According to r2SCANh, purpurite (MnPO4) has a band gap by r2SCANh of 2.36 eV and an excess of the least direct gap over the band gap by r2SCANh of 0.02 eV.
According to r2SCANh, CaVTeO6 in P-31c has a band gap by r2SCANh of 2.09 eV and an excess of the least direct gap over the band gap by r2SCANh of 0.01 eV.
According to r2SCANh, copper iron oxide (CuFeO3) in R-3 has a band gap by r2SCANh of 1.41 eV and an excess of the least direct gap over the band gap by r2SCANh of 0.06 eV.
According to r2SCANh, defect chalcopyrite Ga2MnS4 has a band gap by r2SCANh of 3.46 eV and an excess of the least direct gap over the band gap by r2SCANh of 0.00 eV. In experiments on Ga2MnS4 (I-4), the band gap is 3.47 eV (single crystal, in the basal plane, spectroscopic ellipsometry).
According to r2SCANh, olivine-type Mn2SiS4 has a band gap by r2SCANh of 2.38 eV and an excess of the least direct gap over the band gap by r2SCANh of 0.00 eV.
According to r2SCANh, ferropseudobrookite (Ti2FeO5) has a band gap by r2SCANh of 1.35 eV and an excess of the least direct gap over the band gap by r2SCANh of 0.05 eV.